Calculated properties

F6MoNaTl2 [Fm-3m, No. 225], (111)-plane biaxial strain: -1% / r2SCAN meta-GGA / volume per atom 15.8 Å3/atom; vs measured: unstrained F6MoNaTl2 (Fm-3m): volume = 16.17 Å³/atom (diffraction)
magnesium nitride (Mg3N2) [P63/mmc, No. 194], (0001)-plane biaxial strain: -0.75% / DFT-LDA / volume per atom 12.0 Å3/atom
CrHf4 [I4/m, No. 87], pressurized to 6 GPa / DFT (PBEsol) / volume per atom 18.4 Å3/atom
CrMo3Ru2 [R-3m, No. 166] / HSE06 hybrid DFT / volume per atom 14.4 Å3/atom
NiAs-type IrSb, [1-100] axis strained uniaxially by +2.4% / MACE-MPA-0 (machine-learned potential) / volume per atom 19.9 Å3/atom
Be2MgSe3 [Cc, No. 9] / DFT (PBEsol) / volume per atom 19.6 Å3/atom
B2S6SnTi [R-3, No. 148], (0001)-plane biaxial strain: +1% / PET-OMat-S (machine-learned potential) / volume per atom 20.5 Å3/atom
NiS [Fm-3m] / HISS / volume per atom 12.7 Å3/atom; vs measured: NiS (R3m): volume = 13.96 Å³/atom (diffraction)
Be2Li3NaS3Te [Cm, No. 8] / DFT (PBEsol) / volume per atom 18.0 Å3/atom
Pt2CoAl [P4/mmm] / HSE06 hybrid DFT / volume per atom 14.0 Å3/atom
Al3Ti2W [P2/m, No. 10] / HISS / volume per atom 15.5 Å3/atom
Br6LiRb2Rh [P-3m1, No. 164] / r2SCAN meta-GGA / volume per atom 30.3 Å3/atom
double perovskite Ba2InO6Sb / HISS+SOC / volume per atom 13.9 Å3/atom
KSeO4 [P-1] / MACE-MPA-0 (machine-learned potential) / volume per atom 18.4 Å3/atom
Ni2Pt7 [P-31m, No. 162], (11-20)-plane biaxial strain: +0.8% / SevenNet-0 (machine-learned potential) / volume per atom 14.9 Å3/atom
BiIrTi [F-43m, No. 216], pressurized to 2 GPa / HSE06 hybrid DFT / volume per atom 19.9 Å3/atom
BBrCa2N2 [R-3m, No. 166] / r2SCAN meta-GGA / volume per atom 18.6 Å3/atom
scandium sesquisulfide (Sc2S3) [C2/m, No. 12] / DFT-LDA / volume per atom 19.6 Å3/atom
GeNiZr [Pnma, No. 62] / PET-MAD-S 1.6 (machine-learned potential) / volume per atom 15.6 Å3/atom
IrPS [P213, No. 198] / HSE06 hybrid DFT / volume per atom 14.9 Å3/atom
AlMgNi2 [P4/mmm, No. 123], [110] axis strained uniaxially by +2.25% / HSE06 hybrid DFT / volume per atom 12.8 Å3/atom
BaAgIn2Ge [Imm2] / DFT (PBEsol) / volume per atom 25.3 Å3/atom
AcCuOTe [P4/nmm] / HISS / volume per atom 21.9 Å3/atom
ruthenium monoboride (RuB) [I41md, No. 109] / rev-vdW-DF2 / volume per atom 10.2 Å3/atom
H2Mg2O3 [P-3m1, No. 164], [11-20] axis strained uniaxially by -2% / rVV10 / volume per atom 8.6 Å3/atom
CGe4Si [Cm, No. 8] / HSE06 hybrid DFT / volume per atom 18.2 Å3/atom
Lu2O2Te [P-3m1, No. 164] / HSE06 hybrid DFT / volume per atom 17.9 Å3/atom
ZnZr [P4/mmm, No. 123] / DFT (PBEsol) / volume per atom 17.8 Å3/atom; vs measured: ZnZr (Pm-3m): volume = 18.56 Å³/atom (diffraction)
CdSe2Sn [P-4m2, No. 115] / DFT (PBEsol) / volume per atom 31.9 Å3/atom
inverse perovskite InLa3O / r2SCAN meta-GGA / volume per atom 26.3 Å3/atom
AgZn2InO4 [I-42m], -2% uniaxial strain along [110] / r2SCAN meta-GGA / volume per atom 13.7 Å3/atom
As2In5PSb2 [R3m, No. 160] / r2SCAN meta-GGA / volume per atom 30.5 Å3/atom